CaRh3SnGe (P-6m2) by PBEsol (remark: doubtful) -> DOS near EF (about ±0.4 eV) 0.512 states/eV per atom
Pb5SnS5Se (P3m1) by PET-MAD-S 1.6 (machine-learned potential) -> mean atomic volume 26.9 Å³/atom
InGa₃Sb₂As₂ (R3m, no. 160) by mBEEF -> theoretical Eg 0.00 eV
NaSr₂LiCl₆ (R3, no. 146) by r2SCAN -> mean atomic volume 26.8 Å³/atom
MgGa₂TiO₆ (R3, no. 146) by r2SCAN -> mean atomic volume 9.9 Å³/atom
K2SbO3F (I4mm) by DSH -> theoretical Eg 5.08 eV
TiNiCo₄ (F4̄3m, no. 216), keeping the TiIrCo₄ lattice by PBEsol (remark: doubtful) -> lowest ω_opt(Γ) (< 0 if imaginary) 60.91 cm-1
hcp cobalt, [11̄00]–[0001] shear strain: +1.5% by PBEsol+SOC -> DOS near EF (about ±0.2 eV) 0.867 states/eV per atom, maximum spin magnetic moment on a single atom 1.582 μB, maximum magnitude of the site-projected orbital moment 0.067 μB [measured: unstrained Co (P63/mmc): ordered moment 1.71 μB (powder, for Co)]